Simulation summary

PBEsol run on anatase (titanium dioxide), ε_biax = +2% in the (001) plane (remark: without LO-TO splitting) finished: highest phonon wavenumber at q = 0 (without LO–TO splitting) = 575 cm^-1; vs lab value: unstrained TiO2 (anatase, I41/amd): highest zone-centre phonon = 639 cm⁻¹ (powder, Raman)
r2SCAN run on MoAu7 (space group Fm-3m) finished: total magnetic moment per atom = 0.50 μB per atom
r2SCAN run on TiAl (titanium aluminide) (space group P4/nmm), under uniaxial strain of -1.5% in the [100] direction, other dimensions fixed finished: lowest zone-center optical phonon frequency (negative if imaginary) = 104.5 cm^-1
PBE run on GeO2SiSr6 (space group Pmma), Pmma ordering, 67% unlike pairs finished: atomic volume = 26.2 Å³/atom
PBEsol run on Al3AsP2 (space group P3m1) (remark: without LO-TO splitting) finished: highest phonon wavenumber at q = 0 (without LO–TO splitting) = 439 cm^-1
PBE run on TaO2Br (tantalum dioxybromide) (space group P4_2/mmc), P = 4.5 GPa finished: atomic volume = 20.4 Å³/atom
PET-OMat-S (machine-learned potential) run on Co4FeNi3 (space group P3m1) finished: atomic volume = 10.8 Å³/atom
WC run on GaO3Sc (space group R32) (remark: doubtful) finished: orientationally averaged effective hole mass (harmonic average) = 1.390 m0
GFN1-xTB (tight binding) run on C3Si7 (space group R3m) (remark: doubtful: it relaxed to a cell whose proportions differ from the given one's by over 8%) finished: θD from elastic constants = 704.2 K
MACE-MPA-0 (machine-learned potential) run on NiAs-type TiAs (space group P63/mmc) finished: atomic volume = 18.1 Å³/atom
r2SCAN+D3(BJ) run on Te5Tl2 (space group I4/m) (remark: doubtful: it includes the strain energy of another functional's geometry) finished: enthalpy of formation = -0.08 eV atom⁻¹
r2SCAN run on AlGaIn2O6 (space group P-6m2) finished: elastic constant C13 = 143.2 GPa, elastic constant C33 = 315.6 GPa, elastic constant C44 = 112.2 GPa, νH = 0.306, vL (polycrystal) = 7.183 km s⁻¹, polycrystalline transverse sound velocity = 3.798 km s⁻¹
r2SCAN run on Hf3Zr3N4O6 (space group Cm) finished: unit-cell edge length a = 10.51 angstrom, b-axis length = 4.040 angstrom, cell length c = 10.58 angstrom, mass density = 7.107 g/cm³, mean nearest-neighbour distance = 2.075 angstrom, lattice angle β of the conventional cell = 90.04 °
PBEsol run on O3SnTi, 2D sheet finished: electron affinity χ = 3.20 eV
MACE-MPA-0 (machine-learned potential) run on AgSbS2 (space group R-3m) finished: atomic volume = 21.8 Å³/atom; vs lab value: AgSbS2 (C2/c): volume = 23.17 Å³/atom (diffraction)
PET-MAD-S 1.6 (machine-learned potential) run on B2 ScAg (space group Pm-3m) finished: polycrystalline shear modulus in the Voigt-Reuss-Hill approximation = 35.87 GPa, modulus of elasticity (Hill average) = 93.26 GPa, elastic constant C11 = 107.8 GPa, elastic constant C12 = 62.75 GPa, elastic constant C44 = 49.00 GPa, νH = 0.300